compound, space group, system, functional, remark, result, experiment
BaLaAgSe₃, Cmcm, -, DD-RSH-CAM with spin-orbit coupling, -, theoretical band gap E_g 2.42 eV, -
InS, I4/mmm, -, r2SCAN, -, mean atomic volume 22.3 Å³ per atom, InS (Pnnm): volume = 23.29 Å³/atom (diffraction)
C₂N₂, Pbca, start: r²SCAN, G₀W₀@r2SCAN, -, "minimum direct G0W0 band gap (r2SCAN starting point) 8.70 eV; ΔE_g (direct minus fundamental, G0W0 from r²SCAN) 0.00 eV", -
orthorhombic CaSnO₃, -, -, an optimally tuned hybrid with spin-orbit coupling, -, theoretical band gap E_g 5.11 eV, optical gap = 4.44 eV (at an unstated temperature)
CeMg₂Rh(131), Cmcm, -, r2SCAN, -, specific surface energy 1.00 J/m2, -
Sc2PTe, R-3m, (10-14) surface, r2SCAN, -, electron work function 3.55 eV, -
Au₂TiAl, Fm3̄m, -, r2SCAN+rVV10, with spin-orbit coupling, decomposition energy ΔE_d (compound minus competing phases) 44 meV per atom, -
Be₁₆Si₁₆As₃₁P, C2, -, r2SCANh, -, magnetic moment per atom 0.00 μB per atom, -
Ba2Zn3F10, C2/m, -, DD-r2SCANH with spin-orbit coupling, -, theoretical band gap E_g 10.12 eV, -
PdAl₃, P2₁/m, -, r2SCAN, -, elongation of the Wulff shape 1.04; equilibrium morphology flatness 1.192; percentage of total facet area from the dominant form in the equilibrium morphology 16 %; mean surface energy of the equilibrium morphology 1.08 J/m2; formation energy at a particle size of 5 nm -0.326 eV atom⁻¹; equilibrium morphology sphericity 0.95, -
CaZnTi₂O₆, R3, -, r2SCAN, -, D_calc 4.43 g cm⁻³; decomposition energy ΔE_d (compound minus competing phases) 31 meV per atom; cohesion energy 6.02 eV atom⁻¹, -
ErBiO₃, R3c, -, r2SCAN+rVV10, -, mean atomic volume 15.1 Å³ per atom, -
La₃RhO₆, R3̄, -, TASK, -, theoretical min. direct gap minus E_g (TASK mGGA) 0.02 eV, -
Be8Si9Sb15, C2, no spin, HSEsol, -, mean atomic volume 23.4 Å³ per atom, -
B4C, Cm, -, r2SCAN, -, G-modulus 212 GPa; tensile modulus 495 GPa, "B4C (R-3m): shear modulus = 185 GPa (ceramic, density 2.50 g/cm3, ultrasonic velocity); B4C (rhombohedral, R-3m): Young's modulus = 441 GPa (293 K)"
zinc-blende CdS, -, -, r2SCAN+rVV10, -, D_calc 4.79 g cm⁻³; decomposition energy ΔE_d (compound minus competing phases) -393 meV per atom; cohesion energy 2.99 eV atom⁻¹, "density = 4.87 g/cm³ (β, zincblende); CdS (P63mc): cohesive energy = 131.6 kcal/mol"
Hf₁₂TiN₇, R3̄, -, PBEsol, -, D_calc 13.07 g cm⁻³; decomposition energy ΔE_d (compound minus competing phases) 96 meV per atom; total DOS at the Fermi energy 0.58 per eV per atom, -
GeSi2As3, C2/m, -, r2SCAN+D4, -, bulk modulus B_0 31 GPa, -
D03 Fe3Ga, Fm-3m, -, r2SCAN, -, formation energy from the elements -0.06 eV atom⁻¹, -
Ca3Ga3Al, C2/m, -, r2SCAN, -, G-modulus 31 GPa; tensile modulus 76 GPa, -
La₄Al₃O₁₀, I4/mmm, -, r2SCAN, -, elongation of the Wulff shape 1; equilibrium morphology flatness 1.317; mean surface energy of the equilibrium morphology 1.22 J/m2; formation energy at a particle size of 5 nm -3.406 eV atom⁻¹; equilibrium morphology sphericity 0.92, -
Ag2Al2TeSe3, C2, -, HSEsol, -, formation energy from the elements -0.67 eV atom⁻¹, -
Ti₆ZnSb, P6̄m2, -, PBEsol, -, G-modulus 39 GPa; tensile modulus 106 GPa, -
V₃Mn₃Si₂, R3m, -, r2SCAN, -, G-modulus 113 GPa; tensile modulus 286 GPa, -
SmPt₃Zn₂, P6/mmm, -, r2SCAN, -, mean atomic volume 17.5 Å³ per atom, -
EuGdPd₂P₂(0001), P6₃/mmc, -, r2SCAN, -, specific surface energy 1.29 J/m2, -
La₃MgO, Pm3̄m, -, r2SCAN, -, D_calc 5.65 g cm⁻³; decomposition energy ΔE_d (compound minus competing phases) -27 meV per atom; cohesion energy 4.58 eV atom⁻¹; total DOS at the Fermi energy 0.71 per eV per atom, -
Lu₂MgNi₉, R3m, -, r2SCAN, -, mean formation energy of a set of vacancies 1.31 eV, -
hexagonal GeSb₄Te₇, -, -, HSE06+D3, -, theoretical min. direct gap 0.12 eV; theoretical fundamental gap including spin–orbit effects 0.00 eV; D_calc 6.84 g cm⁻³; decomposition energy ΔE_d (compound minus competing phases) 0 meV per atom, "density = 6.503 g/cm³ (trigonal, calculated from lattice parameters); GeSb4Te7 (amorphous): optical gap = 0.5 eV (film, optical transmission)"
K₂AuP, Cmcm, -, r2SCAN+rVV10, -, D_calc 4.68 g cm⁻³; decomposition energy ΔE_d (compound minus competing phases) -64 meV per atom; cohesion energy 2.88 eV atom⁻¹, -
Al72AsO72N23, P3m1, -, r2SCAN, -, formation energy from the elements -2.74 eV atom⁻¹, -
TaTe4, P4/ncc, interstitial B, r2SCAN+rVV10, -, interstitial boron binding energy -1.87 eV; excess volume of the cell with one added B atom over the pristine cell 19.1 Å^3; change in total magnetic moment of the cell on adding one B atom 0.00 μB, -